Calculated properties

Within GGA-PBEsol, Pd2TeSe3 in P21 is found to have an a of 6.257 Å, a lattice parameter b of 6.249 Å, a lattice parameter c of 6.267 Å, a crystal density of 7.825 g cm⁻³, an average nearest-neighbour interatomic distance of 2.562 Å and an angle β between the conventional lattice vectors a and c of 90.95 deg. Within GGA-PBEsol, Ga5P2As3 in Imm2 (+2% uniaxial strain along [010]) is found to have a calculated lowest direct bandgap of 0.797 eV. As measured, unstrained GaAs0.6P0.4 (alloy, F-43m) has a band gap of 1.91 eV (300 K). TaNbCN in R3m (sheared by +6.75% between the [1-100] and [0001] axes) was studied in GGA-PBEsol, where its D(E) averaged from about 0.2 eV below to about 0.2 eV above E_F equals 0.301 states/eV per atom and its ⟨v_F⟩ equals 7.473 10⁵ m/s. Within rev-vdW-DF2, Ge2As2STe4 in R3m ((0001) biaxial strain, ε = +1%) is found to have a lattice strain Δd/d_0 of the (0001) planes of -0.952 %. SnGe5N8 in R-3m (at 2 GPa) was studied in HSE06@PBE, where its calculated lowest direct bandgap equals 2.869 eV. AlB3N2P2 in P3m1 (-1.2% biaxial strain in the (0001) plane) was studied in r²SCAN+D3(BJ), where its a equals 2.573 Å, its lattice parameter c equals 14.76 Å, its crystal density equals 2.931 g cm⁻³, its average nearest-neighbour interatomic distance equals 1.824 Å, its shortest P–neighbor distance in the first coordination shell equals 2.016 Å and its first-shell P bond distance (max.) equals 2.048 Å. Within LAK, Pb2CGe in P3m1 is found to have a formation enthalpy of 1.00 eV/atom. Within PET-OMat-S+D3(BJ) (machine-learned potential), W3MoSe4Te4 in Pmm2 is found to have a V/N of 22.5 Å3/atom. Within GGA-PBE, beta-Li3AsO4 ((001) biaxial strain, ε = +1.5%) is found to have a first-shell Li bond distance (max.) of 2.061 Å and a lattice strain Δd/d_0 of the (001) planes of -0.875 %. Within GGA-PBE, Nb2S5 in C2 (remark: doubtful) is found to have a hole effective mass (harmonic mean over directions) of 0.976 m_0. sodium iron bismuth oxide (NaFe4BiO8) in R3m was studied in LAK (remark: not the ground state; doubtful: the gap is so narrow that the bands may be crossed or inverted), where its calculated bandgap energy equals 0.05 eV. Within DFT-LDA, titanium molybdenum niobium sulfide (TiMo2NbS8) in P3m1 (uniaxial strain ∥ [1-100]: -1%) is found to have a D(E) averaged from about 0.4 eV below to about 0.4 eV above E_F of 0.303 states/eV per atom. Within GGA-PBEsol, Si7Ge in P-43m ((001) biaxial strain, ε = -2.4%) is found to have a V/N of 19.8 Å3/atom. Ti2CN in R-3m (pressure: 5 GPa) was studied in GGA-PBEsol, where its a equals 2.985 Å, its lattice parameter c equals 14.65 Å, its crystal density equals 5.363 g cm⁻³, its average nearest-neighbour interatomic distance equals 2.111 Å, its shortest Ti–neighbor distance in the first coordination shell equals 2.109 Å and its first-shell Ti bond distance (max.) equals 2.115 Å. Within SCAN, barium lead zirconium oxide (BaPbZr2O6) in Amm2 (pressure: 3 GPa) (remark: doubtful) is found to have an average electron effective mass of 0.99 m_0. Within PBE+D3, CuPt-ordered In2PAs in R3m is found to have a V/N of 27.6 Å3/atom.